First-principles data

AgO2 (Fd-3m) / DFT (PBE) / average volume per atom 15.8 Å^3/atom
LiNbO2 (P6_3/mmc), -0.5% biaxial strain in the (0001) plane / MACE-MPA-0 (machine-learned potential) / average volume per atom 10.1 Å^3/atom [measured: unstrained LiNbO2 (P63/mmc): volume = 9.66 Å³/atom (diffraction)]